Calculated properties

In the lab, AlN (F-43m) shows a smallest direct gap of 5.93 eV (film, spectroscopic ellipsometry). Calculations on AlN (F-43m) with GW (G₀W₀@r²SCAN) yield a computed smallest direct gap of 6.188 eV.
Calculations on KHgBiF6 (potassium mercury bismuth fluoride) (P-6) with r2SCAN meta-GGA yield a volume of 14.1 Å³/atom.
With v2-sregTM, we obtain for Nb4S3Se5 (P3m1) (under uniaxial strain of +2.4% in the [1-100] direction, other dimensions fixed) a density of states within about 0.4 eV of the Fermi level of 0.729 states/eV per atom.
Calculations on Sr2NF (R-3m) with PET-OMAD-S (machine-learned potential) yield a bulk modulus of 54 GPa.
With PET-OMat-S (machine-learned potential), we obtain for In3Al3As4Sb2 (Cm) a bulk modulus of 50 GPa.
Calculations on 4Hb-TaS2 (P63/mmc) ((0001) in-plane biaxial strain of +1%) with rVV10 yield a lowest optical phonon at the zone centre (negative if imaginary) of 18.85 cm⁻¹.
With r2SCAN meta-GGA, we obtain for the Fe-Al-Ga compound Fe2Al3Ga (C2) ((001) in-plane biaxial strain of -1%) (remark: without LO-TO splitting) a highest zone-center phonon frequency of 499 cm-1.
With MACE-MPA-0 (machine-learned potential), we obtain for NaK3S2 (sodium potassium sulfide) (P-4m2) a shear modulus (Hill average) of 7.82 GPa, a Young's modulus (Hill average) of 20.30 GPa, an elastic constant C11 of 29.78 GPa, an elastic constant C12 of 17.06 GPa, an elastic constant C13 of 7.35 GPa and an elastic constant C33 of 28.99 GPa.
Calculations on RhNi2AgAl4 (P4/mmm) with DFT (PBEsol) yield a lowest optical phonon at the zone centre (negative if imaginary) of 99.53 cm⁻¹, a resistivity from phonons at 300 K (in the basal plane) of 12.21 μΩ cm, a resistivity from phonons at 300 K (along c) of 13.38 μΩ cm, an electron-phonon coupling constant λ of 0.490 and an electrons' mean free path at 300 K of 9.876 nm.
Calculations on the Mg-Co compound Mg4Co (I4/m) with HSE06 hybrid DFT yield a lowest optical phonon at the zone centre (negative if imaginary) of 161.5 cm⁻¹.
With DFT (PBEsol), we obtain for the Sc-Cu-Au-Sn compound ScCuAu3Sn (R3m) a volume of 18.1 Å³/atom.
With Stillinger-Weber (force field), we obtain for HgZn4SSe4 (R3m) ((10-10) in-plane biaxial strain of +0.5%) (remark: without LO-TO splitting) a highest zone-center phonon frequency of 430 cm-1.